When MnCoZn2 in I4/mmm is calculated with r2SCAN, the density is 7.95 g cm⁻³, the energy above the convex hull of competing phases is -8 meV per atom, the E_coh per atom is 2.86 eV atom⁻¹ and the N(E_F) is 0.28 per eV per atom.
When ScNbN2 in P21/m is calculated with r2SCAN, the density is 6.30 g cm⁻³, the energy above the convex hull of competing phases is 137 meV per atom, the E_coh per atom is 6.75 eV atom⁻¹ and the N(E_F) is 0.32 per eV per atom.
When the (011) face of RaPrCuS3 in Pnma is calculated with r²SCAN+rVV10, the E_surf is 0.84 J/m^2.
When CaNiO2 in R-3m is calculated with r2SCAN, the bulk modulus is 157 GPa.
We ran r²SCAN, from the elastic constants on GaP3N6 in P1 and found that its longitudinal elastic wave velocity of the polycrystalline aggregate is 8.95 km s⁻¹, its S-wave velocity V_S of the polycrystalline aggregate is 5.40 km s⁻¹ and its Debye characteristic temperature from elastic data is 790 K.
We ran r²SCAN+rVV10 on Cs2HgSnTe4 in Fddd and found that its ΔH_f is -0.71 eV atom⁻¹.
When Ag2SiSeS2 in Cmc21 (bands: hse06, direction: fastest, kelvin: 300, field: 100, length: 50) is calculated with ensemble Monte Carlo (on r²SCAN's valleys corrected by HSE06), the maximum electron drift velocity is 1.61 10⁷ cm/s, the electric field to reach 90% of the maximum electron drift velocity is 33 kV/cm, the electric field at peak electron drift velocity is 47 kV/cm, the drop in electron drift velocity from its peak to its value at twice the peak field is 32 %, the electron drift velocity v_d at E = 100 kV/cm is 1.03 10⁷ cm/s and the mean electron energy ⟨E⟩ (F = 100 kV/cm) is 0.445 eV.
We ran HSEsol on Tl2Hg4AlBr3Cl6 in P1 (remark: without LO-TO splitting) and found that its highest Γ-point phonon frequency is 509 cm-1.
We ran r2SCAN on Zr3Mo3SiC5 in P63mc and found that its ΔH_f is -0.53 eV atom⁻¹.
When bismuth sesquioxide in Pbcn is calculated with HSE06, the theoretical energy band gap is 2.99 eV. In the lab, Bi2O3 (α) shows a band gap of 2.85 eV (indirect).
When the (20-1) face of In3Ga2Al5Sb8As2 in P1 is calculated with r2SCAN, the E_surf is 0.58 J/m^2.
We ran r2SCAN on ScB4 in P4/mbm and found that its average volume per atom is 9.4 Å³ per atom.
When Ir2Ga3 in Pbcn (start: r²SCAN) is calculated with G₀W₀@r²SCAN, the hot-electron lifetime at 2 eV (G0W0) is 13.8 fs, the G0W0 electron inelastic mean free path at 2 eV is 4.9 nm, the hot-hole lifetime at 2 eV (G0W0) is 5.9 fs, the hot-hole inelastic mean free path λ_h at 2 eV from one-shot GW is 0.7 nm and the G0W0 electron inelastic mean free path at 5 eV is 1.5 nm.
We ran r2SCAN on CaHfTeO6 in P312 and found that its G is 52 GPa and its Young's modulus E is 134 GPa.
We ran r²SCAN with the gap of HSE06, with independent particles on Tl2AgICl2 in Cmmm and found that its Im(ñ) of the film at 193 nm is 1.51 and its film refractive index at 193 nm is 1.79.
We ran linear response in r²SCAN on Nb13Ge3 in Fm-3 (spin-orbit: if heavy) and found that its electron-phonon coupling constant is 1.19.
We ran r2SCAN on SrTi2O5 in Cmmm and found that its density is 4.75 g cm⁻³, its energy above the convex hull of competing phases is 68 meV per atom and its E_coh per atom is 6.51 eV atom⁻¹.
When the (001) face of HfNb4Mo in Pmma is calculated with r2SCAN, the workfunction is 4.28 eV.
When neodymium hafnium oxide pyrochlore is calculated with G₀W₀@r²SCAN (remark: 4f levels left out), the minimum direct G0W0 band gap (r2SCAN starting point) is 6.07 eV and the ΔE_g (direct minus fundamental, G0W0 from r²SCAN) is 0.03 eV. When it is measured, the band gap is 5.0 eV (single crystal, ultraviolet absorption).
We ran r2SCAN on AlGe2 in Pmma and found that its density is 4.55 g cm⁻³, its energy above the convex hull of competing phases is 97 meV per atom, its E_coh per atom is 3.69 eV atom⁻¹ and its N(E_F) is 0.16 per eV per atom.
When TbScSe2 in C2/m is calculated with r2SCAN, the density is 6.77 g cm⁻³, the energy above the convex hull of competing phases is 33 meV per atom and the N(E_F) is 0.53 per eV per atom.
When copper is calculated with r2SCAN, the minimum over directions of the phonon-limited resistivity ρ at 300 K (r2SCAN, with SOC correction if any) is 1.69 μΩ·cm.
We ran r2SCAN on Bi8TiF6 in P21/m and found that its density is 7.68 g cm⁻³, its energy above the convex hull of competing phases is 56 meV per atom and its E_coh per atom is 3.51 eV atom⁻¹.
When ScRh2In in P63/mmc is calculated with phonons alone in r²SCAN, at 300 K, the electronic mean free path ℓ at T = 300 K from r²SCAN, with any spin–orbit coupling correction included is 3.2 nm and the ρ_ph(300 K) is 58.74 μΩ·cm.